DFT results

At the r2SCAN level, Nb3Hf3GeSi2 [P-62m] shows a computed bandgap energy of 0.00 eV.
At the HSE06 level, the (0001) face of Mo2TaW2 [R-3m, #166] (9.1 Å film) shows a computed bandgap energy of 0.00 eV.
According to HSE06+D3, BrCl3Ta [C2/m, #12] has a computed bandgap energy of 2.17 eV.
At the HSE06 level, LaSe2 [Immm, #71] shows a computed bandgap energy of 1.91 eV. As measured, LaSe2 (P21/c) has a band gap of 1.06 eV (film, optical transmission).
At the HSE06 level, the (010) surface of Pd5Au [Cmmm] (11.7 Å film) shows a computed bandgap energy of 0.00 eV.
At the PBEsol+DMFT level, the (11-20) face of CoNi2Pd [R3m, #160] (3.8 Å film) shows a computed bandgap energy of 0.00 eV.
At the HSE12s level, the (100) face of Br3CaCs [Cmcm, #63] (8.6 Å film) shows a computed bandgap energy of 4.56 eV.
At the LDA level, the (11-20) face of CaHPZn [R-3m, #166] (8.0 Å film) shows a computed bandgap energy of 1.16 eV.
According to DD-RSH-CAM, HKNaP [P3m1, #156] has a computed bandgap energy of 2.35 eV.
At the HSE06 level, the (11-20) surface of SrNiAl2 [R-3m] (8.3 Å film) shows a computed bandgap energy of 0.00 eV.
According to HSE06, ordered Hf0.25Zr0.5Ti0.25N [C2/m, #12] has a computed bandgap energy of 0.00 eV.
According to r2SCAN, the (11-20) surface of TaWMo2P4 [P3m1] (8.1 Å film) has a computed bandgap energy of 0.00 eV.
At the GAM level, MnNi3Pd [Cm, #8] shows a computed bandgap energy of 0.00 eV.
At the PBEsol level, the (10-10) face of Al2Rh [P-62m, #189] (12.3 Å film) shows a computed bandgap energy of 0.00 eV.
At the HSE06@PBE level, Lu2TaNbO8 [P2] shows a computed bandgap energy of 5.64 eV.
At the r2SCAN level, the (100) face of Hg3STe2 [I-4m2, #119] (8.9 Å film) shows a computed bandgap energy of 0.65 eV.